Simulation summary

ZnYSn2 (space group P4/mmm, tetragonal) by HSE (remark: without LO-TO splitting) → highest optical phonon frequency at Γ 187 cm⁻¹
Bi4S3SeTe2 (space group R3m, rhombohedral) by r2SCAN+D3(BJ) (remark: without LO-TO splitting) → highest optical phonon frequency at Γ 241 cm⁻¹
Ti4CoPd (space group Cmmm) by r²SCAN (remark: without LO-TO splitting) → highest optical phonon frequency at Γ 324 cm⁻¹
NbPtCu4 (space group F-43m, cubic), (110)-plane biaxial strain: +1.6%, cell clamped out of plane by MACE-MPA-0 (machine-learned potential) (remark: without LO-TO splitting) → highest optical phonon frequency at Γ 295 cm⁻¹
Mg3Zr2 (space group R-3m, rhombohedral), under biaxial strain of +2% in the (0001) plane by r²SCAN (remark: without LO-TO splitting) → highest optical phonon frequency at Γ 248 cm⁻¹
cesium lead tribromide (space group R-3c, rhombohedral), under biaxial strain of -3% in the (0001) plane by LDA (remark: without LO-TO splitting) → highest optical phonon frequency at Γ 176 cm⁻¹
indium monosulfide (space group Pnnm, orthorhombic), under biaxial strain of -1% in the (100) plane by GGA-PBEsol (remark: without LO-TO splitting) → highest optical phonon frequency at Γ 323 cm⁻¹; vs experiment: unstrained InS (Pnnm): highest zone-centre phonon 317.6 cm⁻¹ (single crystal, 300 K, Raman scattering)
Ti3ReCo2 (space group P4/mmm) by PET-OMat-S (machine-learned potential) (remark: without LO-TO splitting) → highest optical phonon frequency at Γ 310 cm⁻¹
CuAuSn (space group I4/mmm, tetragonal), uniaxial strain ∥ [110]: +4.5% by MACE-MPA-0 (machine-learned potential) (remark: without LO-TO splitting) → highest optical phonon frequency at Γ 162 cm⁻¹
CdRhF6 (space group R-3) by SevenNet-l3i5 (machine-learned potential) (remark: without LO-TO splitting) → highest optical phonon frequency at Γ 554 cm⁻¹
AuCuGa (space group P3m1) by GGA-PBEsol (remark: without LO-TO splitting) → highest optical phonon frequency at Γ 192 cm⁻¹
AgInCl4 (space group I-4, tetragonal), at a pressure of 6 GPa by PET-MAD-S 1.6+D3(BJ) (machine-learned potential) (remark: without LO-TO splitting) → highest optical phonon frequency at Γ 346 cm⁻¹